Computed values

| compound | symmetry | case | functional | remark | highest phonon wavenumber at q = 0 (without LO–TO splitting) [cm-1] | experimental value |
|---|---|---|---|---|---|---|
| TiMo2Cu | F-43m | - | EAM (force field) | without LO-TO splitting | 264 | - |
| tetragonal zinc silver germanide (Zn4Ag4Ge) | No. 139 | - | r2SCAN | without LO-TO splitting | 162 | - |
| cubic magnesium gallium oxide (MgGa3O) | No. 221 | - | LDA | without LO-TO splitting | 172 | - |
| CoSiN2 | P63/mmc | - | PBEsol | without LO-TO splitting | 863 | - |
| hexagonal BaLiSn intermetallic | No. 194 | - | r2SCAN | doubtful: it relaxed to a cell whose proportions differ from the given one's by over 8%; without LO-TO splitting | 274 | - |
| hexagonal SrPt2Zn3 intermetallic | No. 191 | - | HSE06 | without LO-TO splitting | 222 | - |
| monoclinic In2Al2N3P | No. 8 | - | PET-MAD-S 1.6 (machine-learned potential) | without LO-TO splitting | 686 | - |
| hexagonal chromium arsenide (CrAs2) | No. 194 | - | SOGGA11 | without LO-TO splitting | 384 | - |
| rhombohedral Ge9C5 | No. 160 | - | PET-OMAD-S (machine-learned potential) | without LO-TO splitting | 932 | - |
| hexagonal BaMgPH | No. 186 | -3% biaxial strain parallel to (0001) | r2SCAN | without LO-TO splitting | 1208 | - |
| tetragonal Ti2Li intermetallic | No. 139 | - | r2SCAN | without LO-TO splitting | 311 | - |
| tetragonal hafnium vanadium oxide (HfV2O4) | No. 141 | - | PBEsol | without LO-TO splitting | 671 | - |
| EuMn2Sb2 | P3m1 | - | MACE-MPA-0 (machine-learned potential) | without LO-TO splitting | 138 | - |
| rhombohedral yttrium cadmium niobium oxide (YCd2NbO6) | No. 146 | - | SevenNet-l3i5+D3(BJ) (machine-learned potential) | without LO-TO splitting | 724 | - |
| trigonal LiFeO6Cl | No. 149 | - | HSE06 | without LO-TO splitting | 847 | - |
| orthorhombic Cu2SiS3 | No. 36 | -3% biaxial strain parallel to (001) | SevenNet-l3i5 (machine-learned potential) | without LO-TO splitting | 541 | - |
| tetragonal Fe4PdPt3 intermetallic | No. 139 | - | PET-OMat-S (machine-learned potential) | without LO-TO splitting | 242 | - |
| tetragonal cadmium tin sulfide (Cd4SnS5) | No. 139 | pressurized to 1 GPa | PET-OMAD-S (machine-learned potential) | without LO-TO splitting | 269 | - |
| tetragonal zinc cobalt nitride (Zn3CoN) | No. 123 | +2% uniaxial deformation along [001], cell otherwise fixed | SevenNet-0 (machine-learned potential) | without LO-TO splitting | 586 | - |
| MgCdHg2Se4 | I-42m | -1.6% uniaxial strain along [100] | HSE06 | without LO-TO splitting | 273 | - |
| orthorhombic ordered Sn0.5Si0.5O2 | No. 65 | - | LDA | without LO-TO splitting | 847 | - |
| orthorhombic LaTaO4 | - | -1.5% biaxial strain parallel to (100) | r2SCAN | without LO-TO splitting | 842 | unstrained LaTaO4 (P21/c): highest zone-centre phonon 832 cm⁻¹ (polycrystal, 97.5% dense, infrared reflectivity fit) |
| hexagonal YAg intermetallic | No. 194 | - | LDA | without LO-TO splitting | 153 | - |
| NbCu | P4/mmm | - | AM05 | without LO-TO splitting | 240 | - |